Calculated properties

Al2BaSi2(101) in I4/mmm, 8.0 Å thick
functional: SOGGA
calculated band gap: 0.0 eV

Sn2Ni2Sr2N in C2/m
functional: PBEsol
calculated band gap: 0.0 eV

Sr2CoReO6 in P21/c
functional: BEEF-vdW
remark: not the ground state
calculated band gap: 0.0 eV

diamond (C), (111) facet, 6.2 Å film with H-terminated surfaces
functional: SCAN
calculated band gap: 3.4 eV
measured: C (diamond, Fd-3m): band gap 5.47 eV (undoped)

GaIn2P2Sb(100) in I-4m2, 4.2 Å thick
functional: HSE06
calculated band gap: 1.2 eV

Pt2ScGe in Cmcm
functional: PBEsol
calculated band gap: 0.0 eV

GaMg2Ca3 in Cmmm
functional: PBEsol
calculated band gap: 0.0 eV

ZrRuAl in P-62m
functional: r2SCAN
calculated band gap: 0.0 eV

Mo2S2SeTe in Pm, 2D slab, 4-layer stack
functional: r2SCAN+D3(BJ)
remark: doubtful: the gap is so narrow that the bands may be crossed or inverted
calculated band gap: 0.0 eV

In2CuAgSe4(100) in I-42m, 11.8 Å thick
functional: HSEsol
calculated band gap: 0.9 eV
measured: In2CuAgSe4 (alloy, I-42d): band gap 1.14 eV (film, optical absorption)

AuAgO2 in P21/m
functional: r2SCAN+D3(BJ)
remark: doubtful: so small a gap may close between the k-points
calculated band gap: 0.1 eV

Al2In2PSb3(010) in Cm, 4.4 Å thick
functional: HSEsol
calculated band gap: 2.1 eV

GeSb2Te4 in Cm
functional: HSE06
calculated band gap: 0.4 eV

CaZrP2, (11-20) film, about 9 Å thick (on the ordered crystal's own axes)
functional: PBEsol
calculated band gap: 0.0 eV

pyroxene-type GaBiO3
functional: WC
calculated band gap: 1.9 eV

NiSrBaH4 in Cmcm
functional: HSE06
calculated band gap: 1.0 eV